DFT-r2SCAN gives Ag2BeSiO4 (I-4) a mean atomic volume of 11.1 Å³/atom.
r2SCAN+rVV10 predicts that Pt3Se2 (R32) has a mean atomic volume of 18.6 Å³/atom.
DFT-r2SCAN gives Na$_2$CoSn$_5$ (No. 5) a mean atomic volume of 26.0 Å³/atom.
DFT-r2SCAN predicts that AlRuO$_3$ (No. 14) has a mean atomic volume of 9.6 Å³/atom.
r2SCAN+U gives Cu$_2$FeAlO$_5$ (No. 2) a mean atomic volume of 10.3 Å³/atom.
DFT-r2SCAN gives Mg$_2$Ga$_2$O$_5$ (No. 51) a mean atomic volume of 9.9 Å³/atom.
r2SCAN+U gives Ca$_3$Mn$_2$Si$_4$O$_{14}$ (No. 15) a mean atomic volume of 11.8 Å³/atom.
DFT-r2SCAN gives BaSi(PO4)2 (C2/m) a mean atomic volume of 12.5 Å³/atom.
DFT-r2SCAN gives W2CoB2 (P4/mbm) a mean atomic volume of 10.2 Å³/atom. When W2CoB2 (Immm) is measured, the volume is 10.26 Å³/atom (diffraction).
r2SCAN+rVV10 predicts that Hg$_5$GaP$_2$O (No. 129) has a mean atomic volume of 20.7 Å³/atom.
DFT-r2SCAN predicts that Nd3Tb3CrBiTe (P-6) (no spin) has a mean atomic volume of 29.4 Å³/atom.
r2SCAN+rVV10 predicts that GeSb$_2$Se$_6$ (No. 2) has a mean atomic volume of 27.1 Å³/atom.
DFT-r2SCAN gives B2 ScCu a mean atomic volume of 17.0 Å³/atom. As measured, it has a volume of 17.26 Å³/atom (diffraction).
r2SCAN+U predicts that Ba$_4$Mo$_2$TcO$_{12}$ (No. 186) has a mean atomic volume of 14.1 Å³/atom.
r2SCAN+U predicts that NaMg$_5$Ni$_2$O$_8$ (No. 12) has a mean atomic volume of 9.3 Å³/atom.
DFT-r2SCAN predicts that vanadium nitride (VN) (No. 132) (without spin polarization) has a mean atomic volume of 8.6 Å³/atom. In the lab, VN (Fm-3m) shows a volume of 8.82 Å³/atom (293 K, diffraction).
DFT-r2SCAN gives SrRu2SiBi2 (Cm) a mean atomic volume of 23.7 Å³/atom.
DFT-r2SCAN predicts that RaRuO$_4$ (No. 141) has a mean atomic volume of 17.9 Å³/atom.
DFT-r2SCAN predicts that Ca$_3$WInAs$_5$ (No. 8) has a mean atomic volume of 25.2 Å³/atom.
r2SCAN+rVV10 predicts that Na$_3$CaY$_3$Te$_7$ (No. 160) has a mean atomic volume of 31.4 Å³/atom.
DFT-r2SCAN gives NiAs-type IrSn (No. 194) a mean atomic volume of 19.4 Å³/atom. In the lab, IrSn (P63/mmc) shows a volume of 19.05 Å³/atom (diffraction).
r2SCANh predicts that Zn$_3$CoO$_4$ (No. 156) has a mean atomic volume of 11.8 Å³/atom.
DFT-r2SCAN gives Ca$_3$CTe (No. 2) a mean atomic volume of 30.5 Å³/atom.
DFT-r2SCAN gives HfAl3Si (P42/nmc) a mean atomic volume of 16.8 Å³/atom.